Simulation summary

Task: estimate the DFT (PBEsol) result for hexagonal TaYN2 [P6_3/mmc, #194] (remark: without LO-TO splitting).
Answer: highest Γ-point phonon frequency 660 cm^-1

Q: What does rVV10 give for rhombohedral TlPF6 (thallium hexafluorophosphate) [R-3m, #166] (remark: without LO-TO splitting)?
A: The highest Γ-point phonon frequency is 735 cm^-1.

Task: estimate the SevenNet-l3i5 (machine-learned potential) result for rhombohedral DyKTe2 [R-3m, #166] (remark: without LO-TO splitting).
Answer: highest Γ-point phonon frequency 131 cm^-1

Q: What does DFT (PBEsol) give for trigonal Ba3S2Te [P-3m1, #164] (remark: without LO-TO splitting)?
A: The highest Γ-point phonon frequency is 219 cm^-1.

Task: estimate the r2SCAN meta-GGA result for cubic Pd3Mn [Pm-3m, #221] (on the lattice of MnNi3) (remark: without LO-TO splitting).
Answer: highest Γ-point phonon frequency 390 cm^-1

Task: estimate the r2SCAN meta-GGA result for hafnium lead carbide MAX phase (+1.5% biaxial strain in the (0001) plane, other dimensions held) (remark: without LO-TO splitting).
Answer: highest Γ-point phonon frequency 560 cm^-1

Q: What does PBE0 give for monoclinic Ag2NaKC4N4 [P2/m, #10] (at 8 GPa) (remark: without LO-TO splitting)?
A: The highest Γ-point phonon frequency is 2276 cm^-1.

Q: What does r2SCAN meta-GGA give for tetragonal Cu2AgSbTe4 [I-42m, #121] (at 2 GPa) (remark: without LO-TO splitting)?
A: The highest Γ-point phonon frequency is 185 cm^-1.

Task: estimate the vdW-DF-cx result for cubic WScF6 [Fm-3m, #225] (remark: without LO-TO splitting).
Answer: highest Γ-point phonon frequency 582 cm^-1

Task: estimate the HISS result for NbNi2Si3 [P-4m2] (on the lattice of VNi2Si3) (remark: without LO-TO splitting).
Answer: highest Γ-point phonon frequency 433 cm^-1

Task: estimate the MACE-MPA-0 (machine-learned potential) result for orthorhombic Au5Nb [Cmmm, #65] (-2.4% uniaxial strain along [001], other dimensions held) (remark: doubtful: it relaxed to a cell whose proportions differ from the given one's by over 8%; without LO-TO splitting).
Answer: highest Γ-point phonon frequency 157 cm^-1

Q: What does optB88-vdW give for cubic SnNi [P2_13, #198] (remark: without LO-TO splitting)?
A: The highest Γ-point phonon frequency is 190 cm^-1.

Q: What does PET-MAD-S 1.6 (machine-learned potential) give for monoclinic AlGaSSe2 [Cc, #9] (remark: without LO-TO splitting)?
A: The highest Γ-point phonon frequency is 477 cm^-1.

Q: What does DFT (PBEsol) give for trigonal Cd2BeTe3 [P3m1, #156] (-1.2% biaxial strain in the (0001) plane) (remark: without LO-TO splitting)?
A: The highest Γ-point phonon frequency is 473 cm^-1.

Task: estimate the rVV10 result for SbCl2Br [P1] (remark: without LO-TO splitting).
Answer: highest Γ-point phonon frequency 267 cm^-1

Q: What does HISS give for tetragonal MgCaNa2As2 [P-4m2, #115] (remark: without LO-TO splitting)?
A: The highest Γ-point phonon frequency is 278 cm^-1.

Task: estimate the HSE06 hybrid DFT result for Sn3Si5 [P-43m] (remark: without LO-TO splitting).
Answer: highest Γ-point phonon frequency 438 cm^-1

Task: estimate the PET-OMat-S (machine-learned potential) result for tetragonal Al2Zn4TiSc [P4/mmm, #123] (remark: without LO-TO splitting).
Answer: highest Γ-point phonon frequency 271 cm^-1

Q: What does DFT (PBEsol) give for trigonal AlGa3In2P6 [P3m1, #156] (remark: without LO-TO splitting)?
A: The highest Γ-point phonon frequency is 445 cm^-1.

Task: estimate the HSE06+D3(BJ) result for CrIrS [Cmcm] (remark: without LO-TO splitting).
Answer: highest Γ-point phonon frequency 396 cm^-1

Q: What does DFT (PBEsol) give for Mn3Co4Pb [I4/mmm] (remark: without LO-TO splitting)?
A: The highest Γ-point phonon frequency is 287 cm^-1.

Q: What does r2SCAN meta-GGA give for trigonal AlB2N3 [P3m1, #156] (+2% biaxial strain in the (11-20) plane) (remark: without LO-TO splitting)?
A: The highest Γ-point phonon frequency is 1130 cm^-1.

Q: What does MACE-MPA-0 (machine-learned potential) give for rhombohedral ordered Ge1.5Si1.5C [R3m, #160] (remark: without LO-TO splitting)?
A: The highest Γ-point phonon frequency is 581 cm^-1.

Q: What does DFT (PBEsol) give for tetragonal TiAg2BeS4 [I-42m, #121] (-3% uniaxial strain along [100], other dimensions held) (remark: without LO-TO splitting)?
A: The highest Γ-point phonon frequency is 508 cm^-1.

Task: estimate the r2SCAN meta-GGA result for trigonal NiNa2O2 [P-3m1, #164] (remark: without LO-TO splitting).
Answer: highest Γ-point phonon frequency 450 cm^-1

Task: estimate the HISS result for YAu5 [P-62m] (remark: without LO-TO splitting).
Answer: highest Γ-point phonon frequency 177 cm^-1

Q: What does PET-MAD-S 1.6 (machine-learned potential) give for cubic Ag3Li [Pm-3m, #221] (on the lattice of PtAg3) (remark: without LO-TO splitting)?
A: The highest Γ-point phonon frequency is 293 cm^-1.

Task: estimate the r2SCAN meta-GGA result for MgZn3SeTe3 [R3m] (remark: without LO-TO splitting).
Answer: highest Γ-point phonon frequency 268 cm^-1

Q: What does HSE06 hybrid DFT give for Ta2W2Al [I4/mmm] (on the lattice of Ta2W2Cu) (remark: without LO-TO splitting)?
A: The highest Γ-point phonon frequency is 329 cm^-1.

Q: What does r²SCAN+D3(BJ)-ATM give for Cs2AsOF5 [I4mm] (remark: without LO-TO splitting)?
A: The highest Γ-point phonon frequency is 872 cm^-1.

As measured, unstrained NbS2 (3-layer polytype, R3m) has a highest zone-centre phonon of 450 cm⁻¹ (Raman spectroscopy).
Q: What does GFN1-xTB (tight binding) give for 3R-niobium disulfide (+2.25% shear strain between [11-20] and [1-100]) (remark: without LO-TO splitting)?
A: The highest Γ-point phonon frequency is 344 cm^-1.

Q: What does DFT (PBEsol) give for rhombohedral AlYCO [R-3m, #166] (remark: without LO-TO splitting)?
A: The highest Γ-point phonon frequency is 749 cm^-1.